When RaTi2O5 (Pnma) is calculated with HSE06, the calculated lowest direct bandgap is 5.13 eV, the crystallographic density D_x is 5.63 g/cm³ and the signed distance to the hull of all other phases (positive above) is -24 meV atom⁻¹.
We ran HSE06+D3 on Ga4BiAs3 (P-43m) and found that its calculated lowest direct bandgap is 0.45 eV, its calculated E_g^SOC is 0.11 eV, its crystallographic density D_x is 6.17 g/cm³ and its signed distance to the hull of all other phases (positive above) is 60 meV atom⁻¹.
When monoclinic LaTaO4 is calculated with HSE06, the calculated lowest direct bandgap is 5.17 eV and the calculated E_g^SOC is 5.02 eV.
We ran HSE06 on Cs3AuGe4 (Pmmn) and found that its calculated lowest direct bandgap is 1.45 eV.
We ran HSE06 on Li4OI2 (I4/mmm) and found that its calculated lowest direct bandgap is 5.59 eV.
When Al2Se2S (Cc) is calculated with HSE06, the calculated lowest direct bandgap is 3.72 eV and the calculated E_g^SOC is 3.70 eV.
When Sr5Nb4O15 (P-3m1) is calculated with HSE06, the calculated lowest direct bandgap is 4.09 eV. Experimentally, Sr5Nb4O15 (P-3c1) has an optical gap of 4.04 eV (at an unstated temperature, from the onset of diffuse reflectance, on a powder).
When PbSc2Se4 (Pnma) is calculated with HSE06, the calculated lowest direct bandgap is 2.20 eV and the calculated E_g^SOC is 1.74 eV.
We ran HSE06 on Ga2TeS2 (Cc) and found that its calculated lowest direct bandgap is 1.42 eV, its calculated E_g^SOC is 1.38 eV, its crystallographic density D_x is 4.32 g/cm³ and its signed distance to the hull of all other phases (positive above) is 74 meV atom⁻¹.
When ε-InSe (P-6m2) is calculated with HSE06, the calculated lowest direct bandgap is 1.15 eV. Experiment gives it a band gap of 1.31 eV (4 K, near-band-edge photoluminescence peak).
We ran HSE06 on P4O6 (P21/m) and found that its calculated lowest direct bandgap is 4.88 eV.
We ran HSE06 on Na3AsSe3 (P213) and found that its calculated lowest direct bandgap is 2.88 eV and its calculated E_g^SOC is 2.74 eV.
We ran r2SCAN on BaSO3 (P21/m) and found that its calculated lowest direct bandgap is 4.87 eV.
We ran HSE06 on Ca4Sb2S (I-42d) and found that its calculated lowest direct bandgap is 1.76 eV and its calculated E_g^SOC is 1.59 eV.
When Mg2Mn2Nb2O9 (P-3c1) is calculated with HSE06, the calculated lowest direct bandgap is 3.80 eV.
When NaAlSe2 (I4/mcm) is calculated with HSE06, the calculated lowest direct bandgap is 3.50 eV, the crystallographic density D_x is 3.73 g/cm³ and the signed distance to the hull of all other phases (positive above) is 28 meV atom⁻¹.
When Sn3WO6 (P-1) is calculated with HSE06, the calculated lowest direct bandgap is 1.98 eV, the calculated E_g^SOC is 1.78 eV, the crystallographic density D_x is 6.48 g/cm³ and the signed distance to the hull of all other phases (positive above) is 124 meV atom⁻¹.
We ran HSE06 on Cd2NiTeO6 (P21/c) and found that its calculated lowest direct bandgap is 2.89 eV and its calculated E_g^SOC is 2.88 eV.
When BaGe2O5 (Cmce) is calculated with HSE06, the calculated lowest direct bandgap is 3.97 eV, the crystallographic density D_x is 6.12 g/cm³ and the signed distance to the hull of all other phases (positive above) is 59 meV atom⁻¹.
We ran HSE06 on RbLiSe (P4/nmm) and found that its calculated lowest direct bandgap is 3.35 eV.
When BaSiN2 (Cmce) is calculated with HSE06, the calculated lowest direct bandgap is 4.30 eV. When it is measured, the band gap is 4.1 eV (powder, diffuse reflectance).
We ran HSE06+D3 on ordered CdTe0.75S0.25 (Pmm2) and found that its calculated lowest direct bandgap is 1.43 eV, its calculated E_g^SOC is 1.22 eV, its crystallographic density D_x is 5.80 g/cm³ and its signed distance to the hull of all other phases (positive above) is 21 meV atom⁻¹.
We ran HSE06 on olivine-type Cd2GeO4 (Pnma) and found that its calculated lowest direct bandgap is 2.80 eV and its calculated E_g^SOC is 2.79 eV. Experiment gives it a band gap of 3.15 eV (indirect).
We ran r²SCAN+U on ZnCo3Fe8O16 (P1) and found that its calculated lowest direct bandgap is 1.81 eV.
We ran HSE06+D3 on SiSe2 (Ibam) and found that its calculated lowest direct bandgap is 2.86 eV, its calculated E_g^SOC is 2.45 eV, its crystallographic density D_x is 3.92 g/cm³ and its signed distance to the hull of all other phases (positive above) is 20 meV atom⁻¹. When SiSe2 (Ibam) is measured, the density is 3.65 g/cm³. When SiSe2 (phase not stated) is measured, the band gap is 2.4 eV.
When YBO3 (Cmcm) is calculated with HSE06, the calculated lowest direct bandgap is 7.12 eV.
We ran HSE06 on GaAl2Te3 (C2/m) and found that its calculated lowest direct bandgap is 2.27 eV and its calculated E_g^SOC is 2.11 eV.
We ran r²SCANh on Sm3AuO6 (P-1) (remark: 4f levels left out) and found that its calculated lowest direct bandgap is 3.19 eV.
We ran HSE06 on Sr8Pa3RuF44 (P1) and found that its calculated lowest direct bandgap is 2.63 eV.
We ran HSE06 on phenacite-type Ge3N4 and found that its calculated lowest direct bandgap is 3.62 eV and its calculated E_g^SOC is 3.62 eV.
When La6MoO12 (R-3) is calculated with HSE06, the calculated lowest direct bandgap is 3.93 eV, the crystallographic density D_x is 6.18 g/cm³ and the signed distance to the hull of all other phases (positive above) is 17 meV atom⁻¹.
We ran HSE06 on BiSb (R3m) and found that its calculated lowest direct bandgap is 0.46 eV.